Simulation summary

Formula; Space group; System; Functional; Remark; Result; expt.
rhombohedral Ag₂O₁₁Ta₄; R3̄c; -; r2SCAN; -; "calculated Eg^dir 2.96 eV; calculated band gap in the presence of spin-orbit coupling 2.85 eV"; band gap 3.9 eV (powder)
monoclinic CuNb2O6; P21/c; -; r2SCAN; -; calculated Eg^dir 1.27 eV; -
rhombohedral BrOTh; R3̄m; -; r²SCAN+rVV10; -; "calculated Eg^dir 1.04 eV; calculated band gap in the presence of spin-orbit coupling 1.00 eV"; -
rhombohedral As₄Ga₄HgSe; R3m; -; r²SCAN+rVV10; -; "calculated Eg^dir 0.56 eV; calculated band gap in the presence of spin-orbit coupling 0.45 eV"; -
Sc₀.₇₅Dy₀.₂₅AlO₃; Pnma; disordered solid solution; HSE06; 4f levels left out; "calculated Eg^dir 6.77 eV; calculated bandgap bowing coefficient b 1.67 eV"; -
RuSi4P4; P1; -; r2SCAN; -; calculated Eg^dir 1.97 eV; -
CaSb2O4; C2/m; -; r²SCAN+rVV10; -; "calculated Eg^dir 3.32 eV; calculated band gap in the presence of spin-orbit coupling 3.02 eV"; -
monoclinic O₈Ti₃Zn₂; C2/m; -; r2SCAN; -; calculated Eg^dir 2.84 eV; -
chalcopyrite AgGaTe₂; -; -; r²SCAN+rVV10; -; "calculated Eg^dir 0.78 eV; calculated band gap in the presence of spin-orbit coupling 0.60 eV"; band gap 1.35 eV (chalcopyrite), band gap 1.32 eV (chalcopyrite, 300 K)
monoclinic Na₃Se₄Si; P2₁/c; -; r²SCAN+rVV10; -; calculated Eg^dir 2.12 eV; -
r-BN; R3m; -; r²SCAN+rVV10; -; calculated Eg^dir 5.32 eV; BN (hexagonal (layered), P63/mmc): smallest direct gap 6.42 eV (film, 300 K, photocurrent excitation spectroscopy)
paraelectric hexagonal MnO₃Y; -; -; r²SCAN+U; -; calculated Eg^dir 1.33 eV; MnO3Y (hexagonal, P63cm): optical gap 1.28 eV (single crystal, 298 K, absorption edge)
monoclinic O₃PdS; C2/m; -; r²SCAN+rVV10; -; calculated Eg^dir 0.75 eV; -
Zr7O8N4; P-1; -; r2SCAN; -; calculated Eg^dir 3.32 eV; -
rhombohedral CoLa₂MnO₆; R3̄; -; r²SCAN+U; -; calculated Eg^dir 2.09 eV; -
trigonal Pd₂Se₃Tl; P3̄m1; -; r2SCAN; -; "calculated Eg^dir 0.44 eV; calculated band gap in the presence of spin-orbit coupling 0.19 eV"; -